First-principles data

BeTe in #216, under biaxial strain of +1.2% in the (110) plane by PBE+D4 -> calculated band gap E_g 1.86 eV [observed: unstrained BeTe (zinc blende, F-43m): band gap 2.8 eV (300 K, indirect, optical reflection)]
Na2O in Fm-3m by HSE06@PBE -> calculated band gap E_g 3.48 eV
alpha-Li2O, under biaxial strain of +2% in the (001) plane by PET-OMAD-S (machine-learned potential) -> directionally averaged lattice thermal conductivity κ_L at 300 K 13.88 W m-1 K-1, phonon thermal conductivity perpendicular to the c-axis at 300 K 13.95 W m-1 K-1, κ_L,c(300 K) 13.74 W m-1 K-1, isotropic average of the lattice thermal conductivity tensor at 300 K in the absence of isotopic disorder 14.17 W m-1 K-1
sphalerite (ZnS), external pressure of 9 GPa by GLLB-SC -> hole conductivity effective mass (directional harmonic mean) 0.401 m_e [observed: ZnS (zincblende, F-43m) at ambient pressure: hole mass 0.59 m_e (300 K)]
Li2CN2 in I4/mmm, -1% uniaxial strain along [001] by GW (G0W0 from PBEsol) -> calculated band gap E_g 5.92 eV
ordered CdTe0.75S0.25 in #8 by PBE+D3 -> average electron effective mass 0.07 m_e
Zr2TaC3 in #164 by rev-vdW-DF2 -> cell volume per atom 12.3 A^3/atom
HfRuPdSi2 in I-4m2 by PET-OMAD-S (machine-learned potential) -> C44 92.54 GPa, polycrystalline Poisson's ratio ν (Hill average) 0.289, polycrystalline longitudinal elastic wave velocity v_l 5.655 km/s, polycrystalline transverse sound velocity 3.082 km/s, Θ_D (elastic) 413.8 K
rock-salt NaCl in Fm-3m, at 6 GPa by SCAN -> average electron effective mass 0.39 m_e
hexagonal VB2 by PBEsol -> enthalpy of formation -0.80 eV per atom [observed: formation enthalpy -212.1 kJ/mol (298 K, solute-solvent drop calorimetry)]
B2 RuAl in Pm-3m, at 3 GPa by PBEsol -> DOS within ~0.2 eV of E_F 0.758 states/eV per atom, ⟨v_F⟩ 5.775 10⁵ m/s, arithmetic mean of the Voigt and Reuss shear moduli 121.8 GPa, Hill Young's modulus E_H 311.3 GPa, C11 359.8 GPa, C12 170.4 GPa [observed: RuAl (Pm-3m) at ambient pressure: shear modulus 106 GPa (polycrystal, experimental column of Table 8); RuAl (B2, Pm-3m) at ambient pressure: Young's modulus 267 GPa]
MgPd3 in #139 by PET-MAD-S 1.6 (machine-learned potential) -> cell volume per atom 15.3 A^3/atom
VTaNb2C4 in #119, lattice fixed to that of HfTaNb2C4 by PBEsol -> calculated band gap E_g 0.00 eV
PdIn in #221 by r2SCAN (remark: without LO-TO splitting) -> highest optical phonon frequency at Γ 140 1/cm
MoP in P-6m2, -0.8% uniaxial strain along [0001] by PBEsol -> DOS within ~0.2 eV of E_F 0.392 states/eV per atom, ⟨v_F⟩ 6.202 10⁵ m/s, orientationally averaged unscreened plasma frequency 5.561 eV, in-plane Drude plasma frequency 5.289 eV, Drude ħω_p (c-axis component) 6.069 eV, direction-averaged resistivity scaling figure of merit (ρ_0λ) 10.90 10⁻¹⁶ Ω m²
purple plague (AuAl2) in Fm-3m by PET-OMAD-S (machine-learned potential) (remark: without LO-TO splitting) -> highest optical phonon frequency at Γ 260 1/cm